DFT results

## GaInHgTe4 (I-4, no. 82), biaxially strained by +1.5% in the (001) plane
PBE results
atomic volume: 36.4 Å3/atom

## rutile TiO2 (P4_2/mnm, no. 136)
PBEsol results
remark: doubtful
low-frequency dielectric constant: 442.4
observed: static permittivity = 173 (rutile, single crystal, along the principal crystal axis)

## T2-Al2MgC2, biaxially strained by -1.2% in the (0001) plane
GLLB-SC results
electron band mass: 0.38 m_e

## hexagonal CdSe
PBE results
GH: 14.91 GPa
E_VRH: 40.32 GPa
c11: 66.55 GPa
c12: 37.95 GPa
c13: 31.18 GPa
observed: shear modulus = 15.29 GPa (polycrystal, 295 K, from pulse-echo speeds of sound), Young's modulus = 50 GPa, C11 = 74.9 GPa (wurtzite, single crystal, 298 K, adiabatic), C12 = 45.2 GPa (single crystal, 298 K), C13 = 38.9 GPa

## TiCaSrO4 (I4mm, no. 107), biaxially strained by -3% in the (001) plane
PBE results
remark: doubtful
directionally averaged hole effective mass (harmonic mean): 1.543 m_e

## SnSiO4 (P2_1/c, no. 14), +1% [100] uniaxial strain
LDA results
directionally averaged hole effective mass (harmonic mean): 1.458 m_e
strain energy Es: 0.727 meV per atom
uniaxial stress (tension positive): 2.396 GPa

## NbAs (I4_1md, no. 109)
PBEsol results
atomic volume: 17.2 Å3/atom
observed: volume = 17.39 Å³/atom (diffraction)

## ZrHfN2 (Amm2, no. 38)
PBEsol results
a-axis length: 5.415 Å
b lattice parameter: 3.143 Å
unit cell dimension c: 5.444 Å
density: 10.67 g cm⁻³
mean distance to the closest neighbouring atom: 2.258 Å

## Mo2S3Se (P3m1, no. 156)
PET-MAD-S 1.6+D3(BJ) (machine-learned potential) results
atomic volume: 18.4 Å3/atom

## Ge3Si (P6_3mc, no. 186), under +4.5% shear between [0001] and [1-100]
PBEsol results
mean distance to the closest neighbouring atom: 2.418 Å
shortest center-to-vertex distance in the Si coordination polyhedron: 2.407 Å
maximum first-shell bond length around silicon: 2.436 Å

## HAlO2 (Pmn2_1, no. 31)
PBE0@PBE results
computed energy band gap: 8.20 eV

## AlGaCu2O4 (P-3m1, no. 164), lattice fixed to that of Cu2InAlO4
HSE06 results
computed minimum vertical band gap: 3.357 eV

## Bi5SbSe6 (P3m1)
GFN1-xTB (tight binding) results
atomic volume: 26.4 Å3/atom

## NbRuBa2O6 (P4/mmm, no. 123)
LDA (VWN) results
mean density of states in a window of roughly ±0.2 eV centred on EF: 0.465 states/eV per atom
largest local magnetic moment (spin contribution): 0.001 μ_B

## SnMoS4 (Cmmm, no. 65)
PBEsol results
density: 4.564 g cm⁻³
mean distance to the closest neighbouring atom: 2.404 Å
a-axis length: 7.975 Å
b lattice parameter: 8.067 Å
unit cell dimension c: 3.878 Å
mean distance d_avg of the 6 nearest atoms from the Mo site: 2.386 Å

## Sn3GeS8 (P2/m, no. 10), lattice fixed to that of Sn3GeSe8
PBE+D3(BJ) results
directionally averaged hole effective mass (harmonic mean): 0.460 m_e